First-principles data

With r²SCAN, we obtain for Y3PtSi3 (space group C2/m) (remark: metallic, and in good metals electrons carry most of the heat) a Pugh's ductility index (B/G) of 1.56, a P-wave velocity VP of 5.55 km s⁻¹, a transverse sound velocity of 3.27 km s⁻¹, an average sound speed v_avg of 3.62 km s⁻¹, a Debye temperature of 394 K and a minimum lattice contribution to the thermal conductivity of 0.90 W/(m K).
Calculations on FeCo4Ir (space group P4/mmm) with r²SCAN (remark: metallic, and in good metals electrons carry most of the heat) yield a Pugh's ductility index (B/G) of 1.95, a P-wave velocity VP of 5.67 km s⁻¹, a transverse sound velocity of 3.13 km s⁻¹, an average sound speed v_avg of 3.49 km s⁻¹, a Debye temperature of 456 K and a minimum lattice contribution to the thermal conductivity of 1.3 W/(m K).
With r²SCAN, we obtain for V6NiAu (space group Pm-3) (remark: metallic, and in good metals electrons carry most of the heat) a Pugh's ductility index (B/G) of 1.87, a P-wave velocity VP of 5.92 km s⁻¹, a transverse sound velocity of 3.31 km s⁻¹, an average sound speed v_avg of 3.69 km s⁻¹, a Debye temperature of 460 K and a minimum lattice contribution to the thermal conductivity of 1.2 W/(m K).
With r²SCAN, we obtain for CuMnCrS4 (space group Imma) (remark: metallic, and in good metals electrons carry most of the heat) a Pugh's ductility index (B/G) of 2.13, a P-wave velocity VP of 6.03 km s⁻¹, a transverse sound velocity of 3.24 km s⁻¹, an average sound speed v_avg of 3.62 km s⁻¹, a Debye temperature of 418 K and a minimum lattice contribution to the thermal conductivity of 1.1 W/(m K).
Calculations on PdCu4Al2 (space group I4/mmm) with r²SCAN (remark: metallic, and in good metals electrons carry most of the heat) yield a Pugh's ductility index (B/G) of 3.35, a P-wave velocity VP of 5.32 km s⁻¹, a transverse sound velocity of 2.46 km s⁻¹, an average sound speed v_avg of 2.77 km s⁻¹, a Debye temperature of 354 K and a minimum lattice contribution to the thermal conductivity of 1.1 W/(m K).
Calculations on C15H11AgCl3N5O3 (space group P-1) with r²SCAN+rVV10 yield a Pugh's ductility index (B/G) of 2.81, a P-wave velocity VP of 3.82 km s⁻¹, a transverse sound velocity of 1.88 km s⁻¹, an average sound speed v_avg of 2.11 km s⁻¹, a Debye temperature of 281 K and a minimum lattice contribution to the thermal conductivity of 0.85 W/(m K).
Calculations on C12H6F2N2O4Zn (space group Fdd2) with r²SCAN+rVV10 yield a Pugh's ductility index (B/G) of 2.42, a P-wave velocity VP of 3.85 km s⁻¹, a transverse sound velocity of 1.99 km s⁻¹, an average sound speed v_avg of 2.23 km s⁻¹, a Debye temperature of 302 K and a minimum lattice contribution to the thermal conductivity of 0.90 W/(m K).
With r²SCAN, we obtain for LuBi3O6 (space group R-3) a Pugh's ductility index (B/G) of 1.74, a P-wave velocity VP of 3.47 km s⁻¹, a transverse sound velocity of 1.98 km s⁻¹, an average sound speed v_avg of 2.20 km s⁻¹, a Debye temperature of 255 K and a minimum lattice contribution to the thermal conductivity of 0.63 W/(m K).
With r²SCAN+rVV10, we obtain for CaYAgSe3 (space group P21/m) a Pugh's ductility index (B/G) of 2.44, a P-wave velocity VP of 3.91 km s⁻¹, a transverse sound velocity of 2.01 km s⁻¹, an average sound speed v_avg of 2.25 km s⁻¹, a Debye temperature of 231 K and a minimum lattice contribution to the thermal conductivity of 0.52 W/(m K).
Calculations on Sc3RhGaAl2Sn2 (space group Amm2) with r²SCAN (remark: metallic, and in good metals electrons carry most of the heat) yield a Pugh's ductility index (B/G) of 1.54, a P-wave velocity VP of 5.52 km s⁻¹, a transverse sound velocity of 3.26 km s⁻¹, an average sound speed v_avg of 3.61 km s⁻¹, a Debye temperature of 400 K and a minimum lattice contribution to the thermal conductivity of 0.93 W/(m K).
With r²SCAN, we obtain for Ho2Al (space group Pnma) (remark: metallic, and in good metals electrons carry most of the heat) a Pugh's ductility index (B/G) of 1.80, a P-wave velocity VP of 3.66 km s⁻¹, a transverse sound velocity of 2.07 km s⁻¹, an average sound speed v_avg of 2.30 km s⁻¹, a Debye temperature of 232 K and a minimum lattice contribution to the thermal conductivity of 0.50 W/(m K).
With r²SCAN+U, we obtain for Bi2FeO6 (space group P42/mnm) (remark: metallic, and in good metals electrons carry most of the heat) a Pugh's ductility index (B/G) of 2.46, a P-wave velocity VP of 5.48 km s⁻¹, a transverse sound velocity of 2.82 km s⁻¹, an average sound speed v_avg of 3.15 km s⁻¹, a Debye temperature of 398 K and a minimum lattice contribution to the thermal conductivity of 1.1 W/(m K).
With r²SCAN, we obtain for ScHf3 (space group Imm2) (remark: metallic, and in good metals electrons carry most of the heat) a Pugh's ductility index (B/G) of 1.57, a P-wave velocity VP of 4.08 km s⁻¹, a transverse sound velocity of 2.40 km s⁻¹, an average sound speed v_avg of 2.66 km s⁻¹, a Debye temperature of 279 K and a minimum lattice contribution to the thermal conductivity of 0.62 W/(m K).
With r²SCAN, we obtain for Ca3MnTa3N8 (space group R-3m) (remark: metallic, and in good metals electrons carry most of the heat) a Pugh's ductility index (B/G) of 1.38, a P-wave velocity VP of 7.00 km s⁻¹, a transverse sound velocity of 4.25 km s⁻¹, an average sound speed v_avg of 4.70 km s⁻¹, a Debye temperature of 605 K and a minimum lattice contribution to the thermal conductivity of 1.6 W/(m K).
Calculations on Ba3CaTe4 (space group P2/c) with r²SCAN+rVV10 yield a Pugh's ductility index (B/G) of 1.73, a P-wave velocity VP of 3.50 km s⁻¹, a transverse sound velocity of 2.00 km s⁻¹, an average sound speed v_avg of 2.22 km s⁻¹, a Debye temperature of 193 K and a minimum lattice contribution to the thermal conductivity of 0.35 W/(m K).
With r²SCAN, we obtain for Sr2Ir2Sn (space group C2/c) (remark: metallic, and in good metals electrons carry most of the heat) a Pugh's ductility index (B/G) of 2.16, a P-wave velocity VP of 3.73 km s⁻¹, a transverse sound velocity of 1.99 km s⁻¹, an average sound speed v_avg of 2.23 km s⁻¹, a Debye temperature of 227 K and a minimum lattice contribution to the thermal conductivity of 0.50 W/(m K).
With r²SCAN+rVV10, we obtain for La6Co2Ni (space group P-31m) (remark: metallic, and in good metals electrons carry most of the heat) a Pugh's ductility index (B/G) of 2.91, a P-wave velocity VP of 2.26 km s⁻¹, a transverse sound velocity of 1.10 km s⁻¹, an average sound speed v_avg of 1.23 km s⁻¹, a Debye temperature of 117 K and a minimum lattice contribution to the thermal conductivity of 0.25 W/(m K).
With r²SCAN, we obtain for VMn2Al5 (space group I4/mmm) (remark: metallic, and in good metals electrons carry most of the heat) a Pugh's ductility index (B/G) of 1.14, a P-wave velocity VP of 7.34 km s⁻¹, a transverse sound velocity of 4.67 km s⁻¹, an average sound speed v_avg of 5.14 km s⁻¹, a Debye temperature of 634 K and a minimum lattice contribution to the thermal conductivity of 1.6 W/(m K).
With r²SCAN, we obtain for Zr5AgSb3 (space group P63/mcm) (remark: metallic, and in good metals electrons carry most of the heat) a Pugh's ductility index (B/G) of 1.86, a P-wave velocity VP of 5.10 km s⁻¹, a transverse sound velocity of 2.85 km s⁻¹, an average sound speed v_avg of 3.17 km s⁻¹, a Debye temperature of 340 K and a minimum lattice contribution to the thermal conductivity of 0.78 W/(m K).
With r²SCAN, we obtain for Ta4Ga2CN (space group P-3m1) (remark: metallic, and in good metals electrons carry most of the heat) a Pugh's ductility index (B/G) of 1.93, a P-wave velocity VP of 5.33 km s⁻¹, a transverse sound velocity of 2.95 km s⁻¹, an average sound speed v_avg of 3.29 km s⁻¹, a Debye temperature of 407 K and a minimum lattice contribution to the thermal conductivity of 1.1 W/(m K).
Calculations on Pt7SnSi2 (space group I4/mmm) with r²SCAN (remark: metallic, and in good metals electrons carry most of the heat) yield a Pugh's ductility index (B/G) of 3.30, a P-wave velocity VP of 4.40 km s⁻¹, a transverse sound velocity of 2.04 km s⁻¹, an average sound speed v_avg of 2.30 km s⁻¹, a Debye temperature of 273 K and a minimum lattice contribution to the thermal conductivity of 0.75 W/(m K).
Calculations on C18H22N4O6 (space group P-1) with r²SCAN+rVV10 yield a Pugh's ductility index (B/G) of 2.44, a P-wave velocity VP of 3.93 km s⁻¹, a transverse sound velocity of 2.02 km s⁻¹, an average sound speed v_avg of 2.27 km s⁻¹, a Debye temperature of 329 K and a minimum lattice contribution to the thermal conductivity of 1.1 W/(m K).
With r²SCAN, we obtain for Zr6RhSe2 (space group P-62m) (remark: metallic, and in good metals electrons carry most of the heat) a Pugh's ductility index (B/G) of 2.00, a P-wave velocity VP of 5.35 km s⁻¹, a transverse sound velocity of 2.93 km s⁻¹, an average sound speed v_avg of 3.27 km s⁻¹, a Debye temperature of 359 K and a minimum lattice contribution to the thermal conductivity of 0.85 W/(m K).
With r²SCAN, we obtain for Y3AlSi3 (space group Cmcm) (remark: metallic, and in good metals electrons carry most of the heat) a Pugh's ductility index (B/G) of 1.39, a P-wave velocity VP of 6.48 km s⁻¹, a transverse sound velocity of 3.92 km s⁻¹, an average sound speed v_avg of 4.33 km s⁻¹, a Debye temperature of 470 K and a minimum lattice contribution to the thermal conductivity of 1.1 W/(m K).
With r²SCAN+rVV10, we obtain for ordered Ba0.5Sr0.5Te (space group R-3m) a Pugh's ductility index (B/G) of 1.67, a P-wave velocity VP of 3.52 km s⁻¹, a transverse sound velocity of 2.03 km s⁻¹, an average sound speed v_avg of 2.26 km s⁻¹, a Debye temperature of 196 K and a minimum lattice contribution to the thermal conductivity of 0.36 W/(m K).
Calculations on La6AlSi2 (space group Immm) with r²SCAN (remark: metallic, and in good metals electrons carry most of the heat) yield a Pugh's ductility index (B/G) of 1.79, a P-wave velocity VP of 3.63 km s⁻¹, a transverse sound velocity of 2.05 km s⁻¹, an average sound speed v_avg of 2.28 km s⁻¹, a Debye temperature of 217 K and a minimum lattice contribution to the thermal conductivity of 0.44 W/(m K).
With r²SCAN+rVV10, we obtain for C4H17N2O12P3Zn2 (space group Pc) a Pugh's ductility index (B/G) of 2.44, a P-wave velocity VP of 4.97 km s⁻¹, a transverse sound velocity of 2.56 km s⁻¹, an average sound speed v_avg of 2.87 km s⁻¹, a Debye temperature of 411 K and a minimum lattice contribution to the thermal conductivity of 1.3 W/(m K).
With r²SCAN, we obtain for CrCoAlB2 (space group Amm2) (remark: metallic, and in good metals electrons carry most of the heat) a Pugh's ductility index (B/G) of 1.39, a P-wave velocity VP of 8.21 km s⁻¹, a transverse sound velocity of 4.97 km s⁻¹, an average sound speed v_avg of 5.49 km s⁻¹, a Debye temperature of 779 K and a minimum lattice contribution to the thermal conductivity of 2.3 W/(m K).
With r²SCAN, we obtain for orthorhombic BaSi2 (space group Pnma) a Pugh's ductility index (B/G) of 1.65, a P-wave velocity VP of 4.11 km s⁻¹, a transverse sound velocity of 2.38 km s⁻¹, an average sound speed v_avg of 2.64 km s⁻¹, a Debye temperature of 255 K and a minimum lattice contribution to the thermal conductivity of 0.52 W/(m K). As measured, BaSi2 (Pnma) has a longitudinal speed of sound of 4.1 km/s (measured sound velocity) and a Debye temperature of 260 K.
Calculations on TaMnIr2 (space group P4/mmm) with r²SCAN (remark: metallic, and in good metals electrons carry most of the heat) yield a Pugh's ductility index (B/G) of 2.08, a P-wave velocity VP of 4.84 km s⁻¹, a transverse sound velocity of 2.62 km s⁻¹, an average sound speed v_avg of 2.92 km s⁻¹, a Debye temperature of 354 K and a minimum lattice contribution to the thermal conductivity of 0.93 W/(m K).
With r²SCAN+U, we obtain for V3O3(PO4) (space group R3m) a Pugh's ductility index (B/G) of 3.52, a P-wave velocity VP of 7.52 km s⁻¹, a transverse sound velocity of 3.41 km s⁻¹, an average sound speed v_avg of 3.85 km s⁻¹, a Debye temperature of 505 K and a minimum lattice contribution to the thermal conductivity of 1.5 W/(m K).
With r²SCAN, we obtain for Sr4Cu (space group Pm-3m) (remark: metallic, and in good metals electrons carry most of the heat) a Pugh's ductility index (B/G) of 2.34, a P-wave velocity VP of 3.02 km s⁻¹, a transverse sound velocity of 1.58 km s⁻¹, an average sound speed v_avg of 1.76 km s⁻¹, a Debye temperature of 145 K and a minimum lattice contribution to the thermal conductivity of 0.26 W/(m K).